Formula & Space group & System & Functional & Result & measured \\
\hline
ZrNBr & Pmmn & - & optB86b-vdW & volume 21.6 Å³/atom & volume 21.37 Å³/atom (diffraction) \\
La4O4(O2)F2 & No. 25 & - & r²SCAN & magnetic moment 0.00 μB/atom & - \\
KMn(SeO3)2 & No. 2 & - & r2SCAN+U & magnetic moment 0.40 μB/atom & - \\
Rb2SrTa2O7 & No. 139 & - & r²SCAN & magnetic moment 0.00 μB/atom & - \\
CoMnS2 & No. 122 & - & r2SCAN+rVV10 & magnetic moment 0.50 μB/atom & - \\
LiGeReO6 & No. 149 & - & r²SCAN & volume 11.1 Å³/atom & - \\
AgAuSnTe3 & No. 9 & - & HSE & magnetic moment 0.00 μB/atom & - \\
Na2EuPt2 & P-3m1 & - & GGA-PBE & largest atomic moment 6.57 μB; magnetisation 0.64 T; size of the spin polarisation at Fermi level 84 %; lead of parallel spins over the best other order 1 meV per magnetic atom & - \\
Y2Ir5B2 & R-3m & - & GGA-PBE & magnetic moment 0.00 μB/atom & - \\
lead bromochloride (PbBrCl) & No. 62 & - & HSEsol & formation energy -1.12 eV/atom & - \\
UMoB4 & No. 65 & - & GGA-PBE & largest atomic moment 0.57 μB; magnetisation 0.12 T; size of the spin polarisation at Fermi level 12 %; lead of parallel spins over the best other order 4 meV per magnetic atom & - \\
CPNCl2 & No. 62 & - & r2SCAN+D4 & magnetic moment 0.00 μB/atom & - \\
Tl3Fe2Cl9 & No. 164 & transition: Néel & r2SCAN+U+rVV10 fit to orders, mean field & mean-field Néel temperature by the fit to orders 289 K & - \\
YSc2Si2 & No. 127 & - & r²SCAN & largest atomic moment 0.17 μB; magnetisation 0.11 T; size of the spin polarisation at Fermi level 33 %; lead of parallel spins over the best other order 5 meV per magnetic atom & - \\
MgNiO2 & No. 123 & - & GGA-PBE & computed band gap 0.99 eV & - \\
hexagonal iron germanide & No. 191 & - & r²SCAN & volume 14.7 Å³/atom & FeGe (P213): volume 12.89 Å³/atom (diffraction) \\